DFT results

At the RPBE level, L12 Pt₃Lu (Pm3̄m) shows a net spin moment of 0.00 Bohr magnetons per atom.
At the rVV10 level, LaPO4 (P21/c) shows a formation energy per atom of -3.17 eV atom⁻¹. Measurements on LaPO4 (P21/c) find a formation enthalpy of -1912.5 kJ/mol (monoclinic, 298 K).
According to r2SCAN, TbB4 (P4/mbm) has a volume per atom of 10.2 Å3/atom. Measurements on it find a volume of 10.22 Å³/atom (diffraction).
According to PBE0, FeK₂Ge₃Se₈ (P2₁) (using the r2SCAN-rVV10 relaxed structure) has a theoretical band-gap energy of 2.88 eV. As measured, FeK2Ge3Se8 (P21) has a band gap of 1.95 eV (monoclinic).
At the revPBE level, CaTe2O5 (P21/c) shows a unit cell dimension a of 9.984 Å, a cell parameter along the b axis of 6.089 Å, a lattice constant c of 11.231 Å and an interaxial angle β of 112.54 °.
According to BLYP, CoCO₃ (R3̄c) has a formation energy per atom of -1.13 eV atom⁻¹. As measured, it has a formation enthalpy of -172.7 kcal/mol (298 K).
At the vdW-DF-cx level, orthorhombic AlGdO₃ (remark: in its own antiferromagnetic order) shows a net spin moment of 0.00 Bohr magnetons per atom.
At the LDA level, CdCl₂ (R3̄m) shows a unit cell dimension a of 3.767 Å and a lattice constant c of 17.009 Å. Experimentally, CdCl2 (R-3m) has a = 3.86, c = 17.5 Å (C19).